ω-Zr | PBEsol, fully quasi-harmonic | mean linear thermal expansion coefficient at 300 K (full QHA, PBEsol): 7.4 10⁻⁶/K; vs expt.: Zr (α (hexagonal), P63/mmc): linear thermal expansion coefficient 5.9 10⁻⁶/K
As4 Ca1 Th3 (P4/mmm, No. 123) | r2SCAN meta-GGA | density: 7.92 g/cm³ | cohesive energy: 5.51 eV per atom | D(E$_F$): 0.422 per eV per atom
Ca2 F1 P2 Sc1 (P$\bar{3}$m1, No. 164) | r2SCAN, of the electrons alone, at long wavelengths | n: 2.890 | birefringence Δn: 0.545
Ag2 Br2 I1 Li1 (I$\bar{4}$m2, No. 119) | r2SCAN+rVV10 | net magnetization: 0.00 Bohr magnetons per atom
NaIOF2 (Cmc21) | r2SCAN, of the electrons alone, at long wavelengths | n: 1.714 | birefringence Δn: 0.462
cristobalite-type BPO4 (I-4) | r2SCAN meta-GGA (remark: with a line 84% as strong at 926 cm⁻¹) | frequency of the strongest IR mode between 770 and 1250 cm⁻¹: 1074 cm-1
C1 Ga1 Sc1 (Cmcm, No. 63) | r2SCAN meta-GGA | enthalpy of formation: -0.52 eV per atom
GaS (C2/m) | HSE06 hybrid DFT | computed E$_{gap}$: 2.30 eV; vs expt.: GaS (beta polytype, hexagonal, P63/mmc): band gap 2.53 eV (300 K, photomodulated reflectance)
BaSnS3 (Pnma), temperature: 300 | self-consistent phonons (a learned potential corrected by r2SCAN+rVV10, on DFT's structure as the potential relaxed it when warm) | lowest static phonon frequency in the supercell at 300 K (SCPH, r2SCAN-corrected potential): 27 cm-1 | lowest cell-doubling ω$_{static}$ (SCPH, 300 K, r2SCAN-corrected MLP): 27 cm-1 | static ω(Γ) of the lowest optical branch at T = 300 K (SCPH, ML potential corrected to r2SCAN): 47 cm-1 | lattice anharmonicity σ at 300 K calculated by SCPH with an r2SCAN+rVV10-corrected machine-learning force field: 0.22 | volume at 300 K from SCPH with an r2SCAN-corrected machine-learned potential: 24.72 Å³ per atom | SCPH phonon free energy at 300 K using a machine-learned potential corrected to r2SCAN: -19.2 meV/atom
Mg1 Pd1 Tb2 (Fm$\bar{3}$m, No. 225) | r2SCAN meta-GGA (remark: 4f levels left out) | computed E$_{gap}$: 0.00 eV
TlCuMgTe2 (I-4m2) | HSE06 hybrid DFT | computed E$_{gap}$: 1.29 eV
Y2InAl (Fm-3m) | r2SCAN meta-GGA | resistivity ρ at 300 K: 27.0 μΩ-cm
Ba2 H6 Os1 (Fm$\bar{3}$m, No. 225) | r2SCAN meta-GGA | enthalpy of formation: -0.65 eV per atom
Ba2 O6 Sr1 Te1 (C2/m, No. 12) | r2SCAN meta-GGA | net magnetization: 0.00 Bohr magnetons per atom
Li2 O2 Sn1 (C2/c, No. 15) | r2SCAN+rVV10 | density: 4.55 g/cm³ | ΔE vs. competing phases: 53 meV/atom | cohesive energy: 4.31 eV per atom
Na2PbS2 (P-3m1) | r2SCAN+rVV10 | density: 4.38 g/cm³ | ΔE vs. competing phases: 28 meV/atom | cohesive energy: 3.31 eV per atom